Simulation summary

crystal  space group  system  method  remark  volume [Å^3/atom]  experiment
CsAcF4  P4/mmm, tetragonal  +2% [001] uniaxial strain  rSCAN  -  21.2  -
B20 nickel monosilicide  P2_13, cubic  -  revTPSS  -  11.1  NiSi (Pnma): volume 12.09 Å³/atom (diffraction)
Mg4SSe2Te  P-4m2, tetragonal  -1.6% [110] uniaxial strain  DFT (r2SCAN)  -  26.9  -
AuAgIn3Sn  Pmm2, orthorhombic  -  hybrid DFT (HSE06)  -  24.6  -
CsSiH3  P21/m  -  DFT (LDA)  -  18.3  -
Ga2SbBi  I-42d, tetragonal  -  DFT (LDA)  -  29.0  -
Ni2AuSi  P4/mmm, tetragonal  -  SCAN  -  12.1  -
K2RbSc3Te6  Cm, monoclinic  -  DFT-PBEsol  -  32.0  -
VRuCo2  P4/mmm  -  BEEF-vdW  -  11.9  -
Cs2TiBr5I  I4mm  -1% biaxial strain in the (110) plane  PET-MAD-S 1.6 (machine-learned potential)  -  36.0  -
Au2ZrAl  P4/mmm, tetragonal  -  optB86b-vdW  -  17.7  -
HfCuAg  I4mm, tetragonal  -  PET-OMat-S (machine-learned potential)  -  17.0  -
La4NAsSb2  P2/m  -  DFT (LDA)  -  27.5  -
Au3Al2GaSe6  C2/m, monoclinic  -  DFT (r2SCAN)  -  23.2  -
Ti4MoNi  P4/mmm, tetragonal  -  HSE03  -  15.3  -
RuGe  P6/mmm, hexagonal  -  HISS  -  16.1  -
RbNCO  R3m, rhombohedral  -  DFT-PBEsol  -  22.6  -
VPt  P4/mmm  -  PET-OMat-S (machine-learned potential)  -  14.3  volume 14.08 Å³/atom (diffraction)
MgZnSi  F-43m, cubic  -  DFT-PBEsol  -  18.4  -
In3Al2P3As2  Imm2  +2% biaxial strain in the (001) plane  hybrid DFT (HSE06)  -  24.9  -
Sr2TlInBr5Cl  P1, triclinic  -  DFT-PBEsol  -  36.7  -
Ti2Ag2NiCuZn2  P-4m2, tetragonal  -  HSEsol+SOC  -  14.1  -
V10NiPt  P-1, triclinic  -  DFT-PBEsol  -  12.8  -
LaPdCuGa  R3m  -  DFT (r2SCAN)  -  20.3  -
Y3PdIn2  P-3m1, trigonal  -  PET-OMAD-S (machine-learned potential)  -  24.0  -
sinoite (disilicon dinitride oxide)  -  biaxial ε_∥ = +4.5%, (001) plane  mBEEF  -  12.7  unstrained Si2N2O (Cmc21): volume 11.82 Å³/atom (diffraction)
Zr5Mo2  I4/mmm, tetragonal  -  DFT-PBEsol  -  19.8  -
Ca2PtInN  P4/mmm  -  DFT (r2SCAN)  -  20.2  -
CdZn2Te3  Cm, monoclinic  -  DFT-PBEsol  -  29.8  -
BaScPdCd  R3m, rhombohedral  -  GAM  doubtful: it relaxed to a cell whose proportions differ from the given one's by over 8%  30.3  -
LaAsO3  R3m, rhombohedral  -  DFT (LDA)  -  18.9  -
2H-silver  -  -  DFT-PBEsol  -  16.7  volume 17.81 Å³/atom (diffraction)